{"formula": "Hf2TiGeC4", "sg": "P3m1", "xc": "rSCAN", "remark": "doubtful: the cell isn't fully relaxed", "theoretical band gap [eV]": 1.1}
{"formula": "Cu2GaAlSe4", "sg": "I-42m", "xc": "rMS-RPBEl", "theoretical smallest direct gap [eV]": 0.374}
{"formula": "Hf2N2Se", "sg": "P63/mmc, No. 194", "xc": "TASK", "electron effective mass [m_e]": 0.42}
{"formula": "Sn2CuIn", "sg": "P4/mmm", "xc": "MACE-MPA-0 (machine-learned potential)", "formation energy [eV/atom]": 0.2}
{"formula": "GdCuOSe", "sg": "P4/nmm, No. 129", "xc": "AM05+U", "largest spin moment on one atom [μB]": 6.864}
{"formula": "Cd3Zn2SSe4", "sg": "R3m, No. 160", "xc": "vdW-DF3-opt1", "formation energy [eV/atom]": -0.6}
{"formula": "AgCu2AuSn2", "sg": "I4mm, No. 107", "xc": "PBEsol", "density of states within about 0.2 eV of the Fermi level [states/eV per atom]": 0.296, "shear modulus (Hill average) [GPa]": 28.45, "Young's modulus (Hill average) [GPa]": 77.97, "elastic constant C11 [GPa]": 133.0, "elastic constant C12 [GPa]": 65.85, "elastic constant C13 [GPa]": 86.15}
{"formula": "hexagonal Gd2O3", "sg": "P-3m1, No. 164", "case": "+1.12% shear strain between [1-100] and [0001]", "xc": "HSE06", "remark": "without LO-TO splitting", "highest zone-center phonon [cm-1]": 479, "observed": "unstrained Gd2O3 (Ia-3): highest zone-centre phonon 569 cm⁻¹ (powder, Raman)"}
{"formula": "C15 TaV2", "case": "+1.6% biaxial strain in the (111) plane", "xc": "SCAN+rVV10", "volume [Å³/atom]": 15, "observed": "unstrained TaV2 (Fd-3m): volume 15.29 Å³/atom (diffraction)"}
{"formula": "PtPbBiO6", "sg": "P312", "case": "+1.2% biaxial strain in the (0001) plane", "xc": "PBEsol", "volume [Å³/atom]": 14}
{"formula": "Sr4SSe3", "sg": "Pmmm, No. 47", "xc": "HSE06", "theoretical smallest direct gap [eV]": 3.147}
{"formula": "ScSbSe", "sg": "P4/nmm, No. 129", "xc": "HSE06", "remark": "without LO-TO splitting", "highest zone-center phonon [cm-1]": 241}
{"formula": "MgBiO3", "sg": "R-3, No. 148", "case": "-2% biaxial strain in the (10-10) plane", "xc": "MACE-MPA-0 (machine-learned potential)", "energy relative to the unstrained cell [meV/atom]": 7.770, "mean in-plane stress, positive in tension [GPa]": -4.503}
{"formula": "VRu2Hg", "sg": "Fm-3m, No. 225", "case": "at 10 GPa", "xc": "HISS+SOC", "theoretical band gap [eV]": 0.0}
{"formula": "TiCuZnAl", "sg": "Pmmm, No. 47", "case": "on the lattice of TiAuZnAl", "xc": "HSE06", "remark": "without LO-TO splitting", "highest zone-center phonon [cm-1]": 321}
{"formula": "CsLiCu2Br4", "sg": "I222, No. 23", "case": "-0.5% uniaxial strain along [100]", "xc": "r2SCAN", "remark": "without LO-TO splitting", "highest zone-center phonon [cm-1]": 307}
{"formula": "Rb2Ag2SeTe", "sg": "P-6m2, No. 187", "case": "-2% biaxial strain in the (10-10) plane", "xc": "r2SCAN+SOC", "remark": "doubtful: the gap is so narrow that the bands may be crossed or inverted", "theoretical smallest direct gap [eV]": 0.134}
{"formula": "V8SiGe3", "sg": "P422, No. 89", "case": "on the lattice of Mo8SiGe3", "xc": "HSE06", "remark": "without LO-TO splitting", "highest zone-center phonon [cm-1]": 390}
{"formula": "Rb2Zn2OSe2", "sg": "C2/m, No. 12", "xc": "r2SCAN", "mean electronic relative permittivity": 4.359, "long-wavelength refractive index (mean over directions)": 2.088}
{"formula": "Ga4CN2O", "sg": "I-42m", "xc": "r2SCAN", "volume [Å³/atom]": 12}
{"formula": "Li2BaTiO4", "sg": "I-42m, No. 121", "xc": "MGGAC", "remark": "doubtful", "electron effective mass [m_e]": 2.27}
{"formula": "CsTlTiF6", "sg": "P312", "xc": "rSCAN", "theoretical smallest direct gap [eV]": 4.239}
{"formula": "Ti2NP", "sg": "P63/mmc", "xc": "HSE06", "density of states within about 0.2 eV of the Fermi level [states/eV per atom]": 0.198, "shear modulus (Hill average) [GPa]": 145.5, "Young's modulus (Hill average) [GPa]": 357.8, "elastic constant C11 [GPa]": 359.4, "elastic constant C12 [GPa]": 125.3, "elastic constant C13 [GPa]": 148.2}
{"formula": "Mg2SeS3", "sg": "Pm, No. 6", "xc": "HSE06", "formation energy [eV/atom]": -0.9}
{"formula": "SnGe13", "sg": "I-4m2, No. 119", "xc": "PET-OMat-S (machine-learned potential)", "elastic constant C44 [GPa]": 47.63, "Poisson's ratio (Hill average)": 0.212, "Vickers hardness (empirical estimate) [GPa]": 5.729, "longitudinal speed of sound in a polycrystal [km/s]": 4.522, "transverse speed of sound in a polycrystal [km/s]": 2.734, "elastic Debye temperature [K]": 308.4}
{"formula": "Ag2CuAsSe4", "sg": "I-4", "xc": "PBEsol", "bulk modulus [GPa]": 62}
{"formula": "Ti3Mo2WGe2Si", "sg": "Amm2, No. 38", "xc": "PBEsol", "density of states within about 0.4 eV of the Fermi level [states/eV per atom]": 0.767, "shear modulus (Hill average) [GPa]": 83.24, "Young's modulus (Hill average) [GPa]": 218.2, "highest zone-centre vibration of the computed cell [cm⁻¹]": 463.5, "energy of mixing from Ti3Mo3Ge2Si and Ti3W3Ge2Si in the P-62m structure [meV/atom]": -1.175, "Poisson's ratio (Hill average)": 0.311}
{"formula": "VMo5Ge2", "sg": "P-4m2", "xc": "HSE06", "theoretical band gap [eV]": 0.0}
{"formula": "MgCdZnO3", "sg": "P-3m1, No. 164", "case": "-2% uniaxial strain along [0001]", "xc": "PBEsol", "theoretical band gap [eV]": 1.1}
{"formula": "WIr2Si2", "sg": "P-3m1, No. 164", "xc": "vdW-DF-cx", "density of states within about 0.2 eV of the Fermi level [states/eV per atom]": 0.720}
{"formula": "Hf2GaAl3", "sg": "R-3m", "xc": "PET-MAD-S 1.6 (machine-learned potential)", "elastic constant C44 [GPa]": 92.19, "Poisson's ratio (Hill average)": 0.194, "longitudinal speed of sound in a polycrystal [km/s]": 5.363, "transverse speed of sound in a polycrystal [km/s]": 3.305, "elastic Debye temperature [K]": 424.1}
{"formula": "Mg2Cd2HgTe5", "sg": "R3m", "case": "-2.4% biaxial strain in the (0001) plane", "xc": "HSEsol+SOC", "theoretical smallest direct gap [eV]": 1.051, "energy relative to the unstrained cell [meV/atom]": 9.268, "mean in-plane stress, positive in tension [GPa]": -1.874}